Computed values

Within rVV10, C22H12N2O2S (P-1) (at 3 GPa) is found to have a computed minimum vertical band gap of 0.639 eV.

monoclinic YP5 (P21/m, No. 11) (+2% [100] uniaxial strain) was studied in r2SCAN, where its computed minimum vertical band gap equals 0.982 eV.

monoclinic C13H11Br2N2Sb (Cm, No. 8) (at p = 4 GPa) was studied in PBEsol, where its computed minimum vertical band gap equals 1.916 eV.

3R-WS2 (R3m, No. 160) (shear strain of +3% between the [1-100] and [11-20] directions) was studied in rev-vdW-DF2, where its computed minimum vertical band gap equals 1.859 eV. Experimentally, unstrained WS2 (3R, R3m) has a smallest direct gap of 2.06 eV (77 K, A exciton transition energy, exciton binding not added).

cubic Ag3VO4 (P-43m, No. 215) (lattice fixed to that of Ag3PO4) was studied in HSE12s, where its computed minimum vertical band gap equals 2.906 eV.

cubic Na3SbSe4 (I-43m, No. 217) (lattice fixed to that of Na3SbS4) was studied in r2SCAN, where its computed minimum vertical band gap equals 1.239 eV.

Within HLE17, monoclinic BaCa5O6 (C2/m, No. 12) is found to have a computed minimum vertical band gap of 4.225 eV.

trigonal ordered Mg0.5Cd0.5S0.25Se0.75 (P3m1, No. 156) was studied in GLLB-SC, where its computed minimum vertical band gap equals 2.546 eV.

C6F4Br2 (P21/c) was studied in optB88-vdW, where its computed minimum vertical band gap equals 3.214 eV.

Within mBJ, hexagonal KLaO2 (P63/mmc, No. 194) is found to have a computed minimum vertical band gap of 5.221 eV.

Within PBE0, monoclinic AuTlI4 (C2/m, No. 12) is found to have a computed minimum vertical band gap of 1.829 eV.

Within HSE06, Cu2CdGeS4 (Pmn21) (at 12 GPa) is found to have a computed minimum vertical band gap of 2.254 eV and an optical transition energy (median) of 7.065 eV. As measured, Cu2CdGeS4 (orthorhombic wurtzite-like, Pmn21) at ambient pressure has a band gap of 2.05 eV (quoted from earlier experiment).

tetragonal Rb2VSeCl5 (I4mm, No. 107) was studied in r2SCANh, where its computed minimum vertical band gap equals 1.762 eV and its optical transition energy (median) equals 5.256 eV.

Within HSE06+D3(BJ), monoclinic C8H8As2Se2 (C2/c, No. 15) (at p = 3 GPa) is found to have a computed minimum vertical band gap of 0.981 eV.

Ti2Ag2ZnF14 (C2/m) was studied in HSE06, where its computed minimum vertical band gap equals 1.353 eV.

tetragonal ordered TiFeRhAl0.5Ga0.5 (P-4m2, No. 115) was studied in HSE06, where its computed minimum vertical band gap equals 1.131 eV.

trigonal MgCd2Zn3S6 (P3m1, No. 156) ((11-20) biaxial strain, ε = +2%) was studied in HSE06, where its computed minimum vertical band gap equals 2.379 eV, its harmonic average of the effective mass of holes over crystal directions equals 0.620 mₑ, its strain energy per atom equals 5.998 meV per atom and its mean biaxial stress (tension positive) equals 2.252 GPa.

AsOF (Pnma) was studied in HSE06+D3(BJ), where its computed minimum vertical band gap equals 5.664 eV and its energy per atom referenced to the P21 structure equals 48.78 meV per atom.

Within HSE06, monoclinic ordered Hg0.6Zn0.4Se (Cm, No. 8) (+3% [100] uniaxial strain) is found to have a computed minimum vertical band gap of 0.542 eV.

cubic La3Cu3Sb4 (I-43d, No. 220) was studied in HSE06, where its computed minimum vertical band gap equals 0.629 eV and its optical transition energy (median) equals 2.488 eV.

Within HSE06, hexagonal ZnWN2 (P63/mmc, No. 194) is found to have a computed minimum vertical band gap of 2.371 eV, a harmonic average of the effective mass of holes over crystal directions of 0.560 mₑ, a Voigt–Reuss–Hill shear modulus of 135.9 GPa, a Young's modulus (Voigt–Reuss–Hill average) of 353.9 GPa, an elastic stiffness c11 of 606.3 GPa and an elastic stiffness c12 of 213.5 GPa.

tetragonal CSe2 (P42/mnm, No. 136) was studied in DD-r2SCANH, where its computed minimum vertical band gap equals 4.489 eV.

Cu2ZnGeSTe3 (Cm) (-2.4% biaxial strain in the (001) plane) was studied in HSE06 (remark: doubtful), where its computed minimum vertical band gap equals 0.672 eV.

monoclinic C6H4S4 (P21/c, No. 14) (at p = 1.5 GPa) was studied in r2SCAN+D3(BJ)-ATM, where its computed minimum vertical band gap equals 1.244 eV.

Within HSE06, cubic Sc2GeTe4 (Fd-3m, No. 227) is found to have a computed minimum vertical band gap of 1.038 eV and a harmonic average of the effective mass of holes over crystal directions of 0.307 mₑ.

Within HSE06, monoclinic ordered CuInTe1.5S0.5 (C2, No. 5) (uniaxial strain ∥ [001]: +2.4%, transverse dimensions constant) is found to have a computed minimum vertical band gap of 0.975 eV, a strain energy per atom of 2.726 meV per atom and a longitudinal stress in uniaxial tension (+) or compression (−) of 1.810 GPa.

Pb4H6Cl10Si4 (P-1) (-3.6% uniaxial strain along [100]) was studied in r2SCAN+D3(BJ), where its computed minimum vertical band gap equals 2.465 eV.

rhombohedral Al4B3P3As4 (R3m, No. 160) (+0.75% [0001] uniaxial strain) was studied in HSE06, where its computed minimum vertical band gap equals 1.335 eV.

Within HISS, CO2 (Pbcn) (at 4 GPa) is found to have a computed minimum vertical band gap of 9.633 eV.

Within B1WC, triclinic C14H18Br2N2Pd (P-1, No. 2) (at p = 4 GPa) is found to have a computed minimum vertical band gap of 3.804 eV.

trigonal CsLiGeF6 (P312, No. 149) was studied in PBEsol, where its computed minimum vertical band gap equals 6.194 eV.

Within evGW0@PBEsol, trigonal LiIrS2 (P-3m1, No. 164) is found to have a computed minimum vertical band gap of 2.034 eV.